First-principles data

With r²SCAN, we obtain for LiCu (space group P4/mmm) a cell volume per atom of 12.5 Å3/atom. In experiments on LiBO2 (P21/c), the volume is 9.26 Å³/atom (diffraction). With r²SCAN, we obtain for gamma-LiBO2 a cell volume per atom of 7.2 Å3/atom. With r2SCAN+rVV10, we obtain for Ge2P2S6 (space group No. 2) a cell volume per atom of 22.3 Å3/atom. With r²SCAN, we obtain for RhCuH4 (space group No. 123) a cell volume per atom of 6.6 Å3/atom. Experiment gives LiAuI4 (P21/c) a volume of 33.09 Å³/atom (diffraction). With r2SCAN+D4, we obtain for LiAuI4 (space group No. 14) a cell volume per atom of 34.0 Å3/atom. With r²SCAN, we obtain for Y2Ir (space group No. 57) a cell volume per atom of 25.8 Å3/atom. Calculations on Cs3GeI3Br2 (space group No. 25) with r2SCAN+rVV10 yield a cell volume per atom of 41.8 Å3/atom. Calculations on Ra2SrHf3O9 (space group Fmmm) with r²SCAN yield a cell volume per atom of 14.6 Å3/atom. Calculations on SrSb (space group No. 194) with r²SCAN yield a cell volume per atom of 37.5 Å3/atom. With rev-vdW-DF2, we obtain for LaTeCl (space group No. 129) a cell volume per atom of 28.1 Å3/atom. Calculations on Sc2CuGe2 (space group No. 12) with r²SCAN yield a cell volume per atom of 17.4 Å3/atom. With r2SCAN+rVV10, we obtain for GeICl (space group No. 156) a cell volume per atom of 30.1 Å3/atom. With GGA-PBEsol, we obtain for TiOsS (space group No. 216) a cell volume per atom of 15.7 Å3/atom. With r2SCAN+rVV10, we obtain for Ba2HfTe2Se2 (space group No. 139) a cell volume per atom of 33.3 Å3/atom. Calculations on SmAuAs2 (space group No. 129) with r2SCAN+rVV10 yield a cell volume per atom of 20.8 Å3/atom. With r2SCAN+D4, we obtain for Si(CN2)2 (space group Pn-3m) a cell volume per atom of 20.9 Å3/atom.